Calculated properties

tetragonal RbMgAs (space group P4/nmm, No. 129) / r2SCAN / calculated band gap: 1.62 eV
BeAl2SiAs4 (space group I-42m) / r2SCAN / calculated band gap: 1.51 eV
trigonal PdInTe2 (space group P-3m1, No. 164) / r2SCAN+rVV10 / D_calc: 6.69 g/cc / energy above the lowest-energy combination of other phases: 92 meV atom⁻¹ / atomization energy per atom: 3.36 eV atom⁻¹ / total DOS at the Fermi energy: 0.26 per eV per atom
monoclinic V3WO10 (space group Pm, No. 6) / r2SCAN / incompressibility: 101 GPa
tetragonal NaY2O2 (space group I4/mmm, No. 139) / r2SCAN+rVV10 (remark: the magnetic order is undecided) / magnetization M: 0.18 Bohr magnetons per atom
layered Li2MnO3 / r2SCAN+U / shear modulus of elasticity: 91 GPa / Young's modulus (Y): 221 GPa
monoclinic Gd8RhTa7O30(O2) (space group C2, No. 5) / r2SCAN / D_calc: 8.60 g/cc / energy above the lowest-energy combination of other phases: 76 meV atom⁻¹ / atomization energy per atom: 7.09 eV atom⁻¹
monoclinic Be15Al4O21 (space group Cm, No. 8) / DD-RSH-CAM / calculated band gap: 10.94 eV
tetragonal LaPd4As2 (space group P42/mnm, No. 136) / r2SCAN / magnetization M: 0.00 Bohr magnetons per atom
CsBaRu2Ir2As4 (space group P-4m2) / r2SCAN / incompressibility: 67 GPa
orthorhombic Mo7Tc2Sn (space group Cmcm, No. 63), non-spin-polarized / r2SCAN+rVV10 / mean atomic volume: 16.1 Å³ per atom
tetragonal SrAu2Zn9 (space group I41/amd, No. 141) / r2SCAN / D_calc: 8.86 g/cc / energy above the lowest-energy combination of other phases: 13 meV atom⁻¹ / atomization energy per atom: 2.12 eV atom⁻¹ / total DOS at the Fermi energy: 0.31 per eV per atom
monoclinic CuAl2O3(OH) (space group P21/c, No. 14) / r2SCAN+D4 / magnetization M: 0.00 Bohr magnetons per atom
B2 iron monosilicide, single arsenic impurity atom / r2SCAN / ΔH_sol(As): 2.12 eV / E_sol(As) at the solubility limit: 2.25 eV / As impurity relaxation volume Ω_rel: 5.7 Å3 / excess of the dissolution enthalpy at saturation over its element-referenced value: 0.12 eV
Ra2LaSbO6 (space group Fm-3m), (100) surface / G0W0 from r2SCAN, with the vacuum from r2SCAN / ionisation potential of the most stable crystal face from one-shot GW: 5.90 eV / electron affinity from one-shot GW: -0.09 eV
trigonal Li7Zr4N7 (space group P3m1, No. 156) / r2SCAN / mean atomic volume: 11.2 Å³ per atom
monoclinic Hf11N15 (space group C2/m, No. 12) / r2SCAN / shear modulus of elasticity: 105 GPa / Young's modulus (Y): 263 GPa
orthorhombic MgNiP (space group Pnma, No. 62) / r2SCAN / magnetization M: 0.00 Bohr magnetons per atom
(01-15)-oriented rhombohedral Ba3Ge2H2O6 surface (space group R-3m, No. 166) / r2SCAN+rVV10 (remark: the crystal distorts in a learned potential) / VBM depth below vacuum (semi-local functional): 5.64 eV / EA (semi-local DFT): 1.02 eV
Nb2Au2Hg7Pb5S4 (space group Pm) / r2SCAN / D_calc: 10.65 g/cc / energy above the lowest-energy combination of other phases: 101 meV atom⁻¹ / atomization energy per atom: 2.78 eV atom⁻¹ / total DOS at the Fermi energy: 0.37 per eV per atom
Dy3Al5O12 (space group Ia-3d) / a fit to the RPA's screening (on r2SCAN's bands) / screening wavenumber: 1.42 Å⁻¹
triclinic Zr3Te8O22 (space group P-1, No. 2) / r2SCAN / ΔH_f: -1.72 eV atom⁻¹
CaIn2S4 (space group Pnma) / r2SCAN+rVV10 / mean atomic volume: 24.6 Å³ per atom [experiment: CaIn2S4 (Fd-3m): volume = 22.33 Å³/atom (diffraction)]
triclinic S12A7 (space group P1, No. 1) / HSE06 / calculated E_g^dir: 4.03 eV / calculated band gap including spin-orbit coupling: 4.03 eV
rhombohedral AuScW2N4 (space group R-3m, No. 166) / r2SCAN / mean atomic volume: 11.3 Å³ per atom
rhombohedral rubidium hexafluoroarsenate(V) (space group R-3m, No. 166) / r2SCAN / D_calc: 3.60 g/cc / energy above the lowest-energy combination of other phases: 14 meV atom⁻¹ / atomization energy per atom: 3.75 eV atom⁻¹
LiGaZrSn2Ta2O13 (space group P21) / HSE06 / mean atomic volume: 11.3 Å³ per atom
Ca2Al2Ge2Te (space group P3m1) / r2SCANh / calculated band gap: 0.53 eV
tetragonal Na2TiTaAl4 (space group P4/mmm, No. 123) / r2SCAN, for its lowest face / γ_s: 0.46 J/m2 / electron work function: 2.14 eV
monoclinic LuSb3Se6 (space group P21/c, No. 14) / r2SCAN+rVV10 / ΔH_f: -0.71 eV atom⁻¹
triclinic Cs8PbSn3Te12 (space group P1, No. 1) / HSE06+D3 / magnetization M: 0.00 Bohr magnetons per atom
hexagonal Ac5Si4 (space group P6/mmm, No. 191) / r2SCAN / mean atomic volume: 30.5 Å³ per atom